Q: What does PBEsol give for Fe3Pt2Ni in P4/mmm?
A: The magnetic moment is 1.6 μB per atom.

Q: What does BEEF-vdW give for the (1 0 0) face of AlGa$_2$PtLa in Imm2 (d$_{slab}$ = 8.5 Å)?
A: The electron work function is 4.0 eV.

Task: estimate the mBEEF result for germanium-site aluminum (AlGe) in Nb$_4$GeC$_2$Sb in P$\bar{6}$m2 (1 out of 4) (remark: doubtful: it includes the strain energy of another functional's geometry).
Answer: substitution energy 0.3 eV

Q: What does HSE06 give for a neutral Cd vacancy in MgCdZn2O4 in I-42m (32-atom cell) (remark: doubtful: the cell, or its vacuum, may be too small for this result)?
A: The avg. 1NN radial relaxation around the defect (+ outward, − inward) is 0.307 Å and the maximum displacement of a host atom from its unrelaxed position is 0.311 Å.

Task: estimate the PBEsol result for ordered Nb$_2$W$_{2.5}$Mo$_{0.5}$ in P4/mmm.
Answer: C33 432.5 GPa, C44 83.50 GPa, Poisson's ratio (Voigt–Reuss–Hill average) 0.330, longitudinal wave velocity of the polycrystalline aggregate 5.280 km s⁻¹, transverse elastic wave velocity in the polycrystal 2.661 km s⁻¹ and elastic-constant Debye temperature T$_D$ 350.5 K

Task: estimate the r2SCAN result for a neutral platinum-on-indium antisite defect (PtIn) in InPtZr in F$\bar{4}$3m (calculated in a cell of 24 atoms).
Answer: DOS near E$_F$ (about ±0.4 eV) 1.078 states/eV per atom

Task: estimate the r2SCAN result for iron-site platinum (PtFe) in diiron boride in I4/mcm (1 out of 16).
Answer: DOS near E$_F$ (about ±0.4 eV) 0.469 states/eV per atom, electron spin polarization in an energy window around E$_F$ -35.50 %, total spin moment m$_s$ of the cell 33.84 Bohr magnetons and highest spin magnetic moment among all atomic sites 2.449 Bohr magnetons

Task: estimate the PBEsol result for platinum-site iridium (IrPt) (next to 12 Pt) in Pt$_4$Rh in R$\bar{3}$m (1 out of 28).
Answer: substitution energy 0.3 eV

Q: What does r2SCAN give for the (0 1 0) face of ZnRb$_2$Ge in Cmcm (d$_{slab}$ = 19.6 Å)?
A: The mean nearest-neighbour distance is 2.966 Å, the z$_{max}$ − z$_{min}$ of the slab's atomic positions is 19.36 Å and the separation of the closest pair of atoms is 2.366 Å.

Task: estimate the PBEsol result for the (1 1 0) face of V$_3$Se$_4$ in C2/m (d$_{slab}$ = 16.0 Å) (remark: not the ground state).
Answer: DOS near E$_F$ (about ±0.2 eV) 0.591 states/eV per atom, electron spin polarization in an energy window around E$_F$ 38.32 % and highest spin magnetic moment among all atomic sites 1.806 Bohr magnetons

Q: What does HSE06 give for sulfur-site phosphorus (PS) (site 1 of 3) in Zn$_2$Mg$_2$S$_3$Se in Pm (1 out of 12)?
A: The length of lattice vector a is 6.460 Å, the lattice parameter b is 4.000 Å, the lattice parameter c is 6.896 Å, the average nearest-neighbor distance at the 4-coordinate dopant site is 2.452 Å and the ΔV/V (per-atom volumes) is 0.580 %.

Q: What does rVV10 give for selenium-site arsenic (AsSe) (next to 1 In) in InYSe$_3$ in R3m (1 out of 21)?
A: The calculated largest energy gap near the Fermi level is 0.390 eV and the calculated occupied-unoccupied gap is 0.000 eV.

Task: estimate the PBEsol result for gallium-site cadmium (CdGa) (site 2 of 2) in Ga$_6$ZrMg in P4/mmm (1 out of 24).
Answer: DOS near E$_F$ (about ±0.4 eV) 0.370 states/eV per atom

Q: What does HSE06 give for the (1 1 0) face of copper germanium sulfide in Cmc2$_1$ (d$_{slab}$ = 11.1 Å)?
A: The calculated smallest direct gap is 2.008 eV.
Experiment gives bulk Cu2GeS3 (Cc) a band gap of 1.65 eV (powder, 295 K, quantum-efficiency edge).

Task: estimate the MS-B86bl result for Ca substituting for Mg in Mg2AuIn in P4/mmm (1 in 16) (remark: doubtful: it includes the strain energy of another functional's geometry).
Answer: substitution energy -0.2 eV

Q: What does HSE06 give for the (100) surface of Mn3B4 in Immm (7.3 Å film) (remark: doubtful: it includes the strain energy of another functional's geometry)?
A: The E$_{surf}$ is 2.7 J m⁻².

Q: What does HSE06 give for a slab model of the (100) surface of Ga$_2$Ta$_4$C (thickness: approx. 7 Å, indexing: ordered cell)?
A: The DOS near E$_F$ (about ±0.2 eV) is 0.422 states/eV per atom.

Q: What does r2SCAN give for a slab model of the (100) surface of FeCuSb (approx. thickness 8 Å, Au instead of the outermost Cu)?
A: The electron work function is 4.6 eV.

Q: What does PBEsol+DMFT give for the (1 0 1) face of Ni$_8$V in I4/mmm (d$_{slab}$ = 9.4 Å)?
A: The largest paramagnetic-state d-shell local moment at long times is 0.438 Bohr magnetons, the max. instantaneous d moment is 1.998 Bohr magnetons and the quasiparticle mass enhancement is 2.085.

Q: What does vdW-DF-cx give for calcium-site gold (AuCa) in cubic pyrochlore calcium pyrotantalate (1 out of 8)?
A: The total spin moment m$_s$ of the cell is 1 Bohr magnetons and the highest spin magnetic moment among all atomic sites is 0.521 Bohr magnetons.

Task: estimate the r2SCAN result for chromium-site cobalt (CoCr) in CrSc$_2$C$_2$ in C2/m (1 out of 6).
Answer: substitution energy 0.0 eV

Task: estimate the r²SCAN+D3(BJ) result for an isolated sheet of ordered Hf$_{0.75}$Ti$_{0.25}$S$_2$ in R$\bar{3}$m (thickness of 2 layers).
Answer: conduction band minimum below the vacuum level 5.6 eV

Q: What does mBEEF give for Mo substituting for W (next to 6 Te) in W2V2S5Te3 in P3m1 (1 in 6)?
A: The DOS near E$_F$ (about ±0.4 eV) is 0.234 states/eV per atom, the electron spin polarization in an energy window around E$_F$ is 14.79 %, the total spin moment m$_s$ of the cell is 6.053 Bohr magnetons and the highest spin magnetic moment among all atomic sites is 1.293 Bohr magnetons.

Q: What does r2SCAN give for the (100) surface of HfCo2B2 in I4/mmm (3.4 Å film)?
A: The DOS near E$_F$ (about ±0.2 eV) is 1.057 states/eV per atom.

Task: estimate the HSE06 result for a neutral arsenic-on-gallium antisite defect (AsGa) (site 5 of 5) in AlGa$_5$N$_5$As in Cm (36-atom cell, μ$_i$ = μ$_i$(pure element)) (remark: doubtful: it includes the strain energy of another functional's geometry).
Answer: formation energy E$_f$ 2.8 eV

Q: What does HSE06 give for a neutral Hg vacancy in RhHg2 in P4/mmm (24-atom cell)?
A: The DOS near E$_F$ (about ±0.4 eV) is 0.351 states/eV per atom.

Q: What does PBEsol give for the (1 0 1) face of Ra$_2$TeF$_2$ in I4/mmm (d$_{slab}$ = 8.5 Å)?
A: The E$_{surf}$ is 0.5 J m⁻².

Q: What does r2SCAN give for a neutral Cu vacancy (site 2 of 4) in AgCu8In3 in Cm (36-atom cell)?
A: The avg. 1NN radial relaxation around the defect (+ outward, − inward) is -0.021 Å and the maximum displacement of a host atom from its unrelaxed position is 0.050 Å.

Task: estimate the HSE06 result for the (1 1 0) face of CuRh$_5$ in P4/mmm (d$_{slab}$ = 3.8 Å).
Answer: electron work function 5.2 eV

Task: estimate the HSE06 result for the (001) surface of Pd4Al in P213 (13.2 Å film) (remark: doubtful: it includes the strain energy of another functional's geometry).
Answer: E$_{surf}$ 1.5 J m⁻²

Q: What does HISS give for the (1 0 0) face of GaZn$_2$AgS$_4$ in I$\bar{4}$2m (d$_{slab}$ = 8.2 Å)?
A: The calculated smallest direct gap is 3.105 eV.

Q: What does r2SCAN give for Cu substituting for Au in delta-AuSn in P63/mmc (1 in 16)?
A: The length of lattice vector a is 4.349 Å, the lattice parameter c is 5.550 Å, the average nearest-neighbor distance at the 8-coordinate dopant site is 2.763 Å and the ΔV/V (per-atom volumes) is -1.175 %.